compound & space group & experiment & theory & remark & result \\
\hline
MnP-type chromium arsenide & - & volume = 15.57 Å³/atom (diffraction) & r²SCAN, at 300 K with vibrations & - & volume per atom 16.9 Å³/atom \\
inverse spinel iron orthotitanate & No. 74 & - & DFT-PBEsol & - & unit cell dimension b 5.964 angstrom; cell length c 8.424 angstrom \\
BaSnS$_2$ & No. 14 & a = 6.092, b = 12.162, c = 6.246 Å (monoclinic, P21/c setting, powder XRD, on the paper's own axes) & B3LYP & - & unit-cell parameter a 6.289 angstrom; unit cell dimension b 12.862 angstrom; cell length c 6.417 angstrom; crystallographic angle β 92.59 deg \\
Fe2BP3O12 & P63/m & - & r²SCANh & - & m$_{spin}$(Fe) 4.01 μB \\
T′-Nd2CuO4 & I4/mmm & - & PBE0 & the highest of several in any direction & LO phonon frequency at Γ 616 cm⁻¹ \\
rock-salt hafnium mononitride & No. 225 & formation enthalpy = -369.4 kJ/mol (NaCl type) & PBE0 & - & formation energy per atom -1.74 eV/atom \\
tungsten & No. 229 & volume = 15.85 Å³/atom (298 K, diffraction) & PBEsol, at 300 K with vibrations, on the crystal relaxed again in that & - & volume per atom 15.8 Å³/atom \\
BaTm$_2$ZnO$_5$ & No. 62 & - & HSE06+D3 & of the electrons alone, at long wavelengths & index of refraction 1.99; double refraction 0.0136 \\
Ni$_2$Mo$_3$O$_8$ & No. 186 & - & DFT-PBE & - & volume per atom 11.1 Å³/atom \\
Co$_2$Al$_5$ & No. 194 & a = 7.671, c = 7.62 Å (hexagonal) & DFT (LDA) & - & unit-cell parameter a 7.540 angstrom; cell length c 7.447 angstrom \\
titanium oxybromide & No. 59 & a = 3.487, b = 3.787, c = 8.529 Å (diffraction, on the paper's own axes) & hybrid DFT (HSE06) & - & unit-cell parameter a 3.514 angstrom; unit cell dimension b 3.775 angstrom; cell length c 9.498 angstrom \\
Li$_2$In$_2$SiSe$_6$ & No. 9 & - & HSE06+D3 & - & formation energy per atom -0.88 eV/atom \\